Simulation summary

compound; symmetry; system; functional; remark; computed band gap [eV]; experiment
cubic Sr8N4O; F-43m; (001) surface plane, 16.2 Å film; r2SCAN meta-GGA; -; 0.00; -
triclinic ordered Cd0.75Hg0.25S0.75Te0.25; P1; -; DFT (PBEsol); doubtful: the gap is so narrow that the bands may be crossed or inverted; 0.02; -
Hf2Ni2Ga; -; thin (101)-oriented layer, about 12 Å thick (on the ordered crystal's own axes), with Pt for the outermost Ni; HSE06 hybrid DFT; -; 0.00; -
Sn; -; (110) film, about 8 Å thick, with Ge for the outermost Sn; HSE06 hybrid DFT; -; 0.00; -
monoclinic WSi3C4; Cm; (010) surface plane, 6.2 Å film; HSE06 hybrid DFT; -; 0.21; -
cubic Pd2Ni6N; Fm-3m; (111) surface plane, 16.9 Å film; HSE06 hybrid DFT; -; 0.00; -
tetragonal EuFCl; P4/nmm; (100) surface plane, 6.0 Å film; HSEsol; -; 2.56; -
HgZnSSe; Cm; -; HSE06 hybrid DFT; -; 1.14; -
HfAu4Ga; -; thin (100)-oriented layer, about 7 Å thick ({110} on the underlying tetragonal axes), with Pd for the outermost Au; r2SCAN meta-GGA; -; 0.00; -
orthorhombic Sc2Co2Si; Immm; (100) surface plane, 5.6 Å film; DFT-LDA; -; 0.00; -
monoclinic TaMoN2; P2; -; optB88-vdW; -; 0.00; -
V5Tl; Cmmm; -; HISS+SOC; -; 0.00; -
monoclinic ordered Ba2NBr0.25Cl0.25I0.5; P2/m; -; HSE06 hybrid DFT; -; 1.98; -
BaCrO4; Pnma; (100) surface, 13.5 Å film; HSEsol; -; 4.05; bulk BaCrO4 (Pnma): optical gap = 2.63 eV (at an unstated temperature)
GaSF; P3m1; -; r²SCAN+D3(BJ); -; 3.83; -
tetragonal Al2GeS; I-42d; (110) surface plane, 3.9 Å film; r2SCAN meta-GGA; -; 1.76; -